DFT results

| Formula | Symmetry | System | Method | Remark | Result | experiment |
|---|---|---|---|---|---|---|
| hexagonal ScCdSi | P6̄m2, hexagonal | - | r2SCAN | - | density of states within about 0.4 eV of the Fermi level 0.444 states/eV per atom; highest zone-centre vibration of the computed cell 298.0 cm⁻¹ | - |
| Au3Ag3Sn2 | Pmm2 | at 2.5 GPa | PBEsol | - | density of states within about 0.2 eV of the Fermi level 0.307 states/eV per atom | - |
| monoclinic WMo₃O₁₂ | Pm, monoclinic | sheared by +1.5% between the [100] and [001] axes | rev-vdW-DF2 | - | computed band gap 1.36 eV | - |
| WMoN2 | P-3m1 | +2.4% biaxial strain in the (10-10) plane | WC | - | density of states within about 0.2 eV of the Fermi level 0.487 states/eV per atom; mean Fermi velocity 6.854 10⁵ m/s; energy relative to the unstrained cell 28.10 meV/atom; mean in-plane stress, positive in tension 17.77 GPa | - |
| Ti2C | R-3m | -1.5% biaxial strain in the (10-10) plane | PBE | - | volume 13.0 Å³/atom | - |
| CuPt-ordered InGaP₂ | - | biaxially strained by +2% in the (0001) plane | PBE | - | lowest optical phonon at the zone centre (negative if imaginary) 65.17 cm⁻¹ | - |
| Sn3Si5 | C2/c | on the lattice of Ge3Si5 | PBE | doubtful: the gap is so narrow that the bands may be inverted | mean electron mass 0.23 m_e | - |
| tetragonal BaSr₂Ti₃O₉ | P4/mmm, tetragonal | - | r2SCAN | - | volume 12.2 Å³/atom | - |
| tetragonal KLaSn₂O₆ | I4̄2m, tetragonal | biaxially strained by -1.5% in the (001) plane | PBEsol | - | hole mass (harmonic mean over directions) 1.372 m_e; energy relative to the unstrained cell 5.575 meV/atom; mean in-plane stress, positive in tension -4.310 GPa | - |
| thiospinel CuV₂S₄ | - | biaxially strained by -1% in the (110) plane | MACE-MPA-0 (machine-learned potential) | - | volume 17.0 Å³/atom | - |
| ZnSiS₃ | - | freestanding sheet | LDA | doubtful | work function 5.29 eV | - |
| Fe2Ge | P63/mmc | - | PBEsol | - | net moment 1.17 μB/atom | - |
| BaFeRhSi9 | C2/c | - | PBE | - | energy of formation -0.29 eV/atom | - |
| triclinic SnSSe | P1, triclinic | - | PBEsol | - | density 4.420 g/cm³; mean distance to the nearest neighbour 2.459 Å; lattice constant a 6.566 Å; lattice constant b 6.643 Å; lattice constant c 8.152 Å; mean distance from the Sn site to its 4 nearest neighbours 2.480 Å | - |
| Rh | Fm-3m | - | LAK | - | volume 14.5 Å³/atom | volume 13.75 Å³/atom (diffraction) |
| Nb2C | Pnma | -0.8% uniaxial strain along [010] | TPSS | - | density of states within about 0.4 eV of the Fermi level 0.409 states/eV per atom | - |
| monoclinic Ni₄SiTi₃ | Pm, monoclinic | - | PBE | doubtful: it includes the strain energy of another functional's geometry | energy of formation -0.47 eV/atom | - |
| tetragonal SnNbGe₂ | P4̄m2, tetragonal | - | vdW-DF-cx | - | volume 27.8 Å³/atom | - |
| MnZn3 | P63/mmc | - | PBEsol | - | net moment 0.73 μB/atom | - |
| rhombohedral ScIn₂Al₂N₅ | R3m, rhombohedral | - | PBEsol | - | computed smallest direct gap 1.204 eV | - |
| hexagonal Sn₂GeO₃ | P6̄m2, hexagonal | - | PBEsol | - | volume 14.4 Å³/atom | - |
| hexagonal CO₂ | P6₄22, hexagonal | - | HSEsol | - | computed smallest direct gap 8.717 eV | - |
| wurtzite ZnTe | P63mc | - | PBE | - | computed band gap 1.36 eV | ZnTe (P63mc): band gap 2.3 eV (nanostructure, micro-photoluminescence of single nanowires at room temperature) |
| NaCl-type HfC | - | - | LAK | - | volume 12.7 Å³/atom | - |
| rhombohedral TiBiSc₂O₆ | R32, rhombohedral | under 2 GPa pressure | r2SCAN | - | largest spin moment on one atom 0.443 μB | - |
| monoclinic CoPt₃GeSi₃ | Pm, monoclinic | biaxially strained by -1% in the (010) plane | PBEsol | - | computed band gap 0.00 eV | - |
| ZrO2 | P42/nmc | +1% uniaxial strain along [001], other dimensions held | PW91 | doubtful | hole mass (harmonic mean over directions) 1.252 m_e | - |
| cubic Cd₄S₃Se | P4̄3m, cubic | -2% [110] uniaxial strain | PBE | - | density 4.838 g/cm³; mean distance to the nearest neighbour 2.581 Å; shortest distance from Cd to its first shell of neighbours 2.570 Å; longest distance from Cd to its first shell of neighbours 2.657 Å; mean transverse strain 0.687 % | - |
| 1T-SnSe₂ | - | - | GW (G0W0 from PBE) | - | computed band gap 0.81 eV | optical gap 1.21 eV (300 K, piezoreflectance) |
| tetragonal HfNi₂Si₂ | I4/mmm, tetragonal | (001)-plane biaxial strain: +1.6%, cell clamped out of plane | PBE | - | density of states within about 0.2 eV of the Fermi level 0.517 states/eV per atom; energy relative to the unstrained cell 7.405 meV/atom; mean in-plane stress, positive in tension 5.471 GPa | - |
| orthorhombic GaAl₄P₅ | Imm2, orthorhombic | - | PET-OMAD-S (machine-learned potential) | - | volume 20.4 Å³/atom | - |
| hexagonal SnMo₃S₈ | P6̄m2, hexagonal | - | GFN1-xTB (tight binding) | doubtful: it relaxed to a cell whose proportions differ from the given one's by over 8%; without LO-TO splitting | top optical phonon 401 cm-1 | - |